Calculated properties

Calculations on Sn3P4 (P-43m, #215) (under an applied pressure of 2 GPa) with GGA-PBEsol yield a volume per atom of 23 Å³ per atom.
Calculations on Al5Cu6Ta (Cmmm, #65) (+2.4% biaxial strain parallel to (001)) with HSE06 yield a volume per atom of 14 Å³ per atom.
With rev-vdW-DF2, we obtain for InCuF4 (P-43m, #215) (under an applied pressure of 4 GPa) a volume per atom of 16 Å³ per atom.
With GGA-PBEsol, we obtain for Fe3CoTa4 (I4/mmm, #139) a volume per atom of 14 Å³ per atom.
With GGA-PBEsol, we obtain for La2N (P6_3mc, #186) a volume per atom of 25 Å³ per atom.
Calculations on Ti2Sc2O7 (Fd-3m, #227) with PET-MAD-S 1.6 (machine-learned potential) yield a volume per atom of 11 Å³ per atom.
Calculations on ordered Sn0.375Ge0.25Si0.375 (P3m1, #156) (under an applied pressure of 2 GPa) with GFN1-xTB (tight binding) yield a volume per atom of 26 Å³ per atom.
Calculations on Cd3Hg3SSe5 (P3m1) with vdW-DF-cx yield a volume per atom of 29 Å³ per atom.
Calculations on TlKMg2Cs2Te4 (Cm, #8) with r²SCAN yield a volume per atom of 42 Å³ per atom.
With SevenNet-l3i5 (machine-learned potential), we obtain for HfNb3Pt8 (Immm) a volume per atom of 17 Å³ per atom.
Measurements on TaLaO4 (Cmc21) find a volume of 13.72 Å³/atom (diffraction). Calculations on TaLaO4 (P-4m2, #115) with GGA-PBEsol yield a volume per atom of 12 Å³ per atom.
Experiment gives YP (Fm-3m) a volume of 22.57 Å³/atom (diffraction). Calculations on YP (Cmcm, #63) with HISS yield a volume per atom of 22 Å³ per atom.
Calculations on GaOBr (Pmmn, #59) with rVV10 yield a volume per atom of 18 Å³ per atom.
With r2SCAN+rVV10, we obtain for AuPt2Ni2Sc (Imm2, #44) (+1.6% biaxial strain parallel to (001)) a volume per atom of 15 Å³ per atom.
With r²SCAN, we obtain for VAu5Ag2 (I4/mmm) a volume per atom of 17 Å³ per atom.
With r²SCAN, we obtain for LaRuPbSi (P21/m) a volume per atom of 22 Å³ per atom.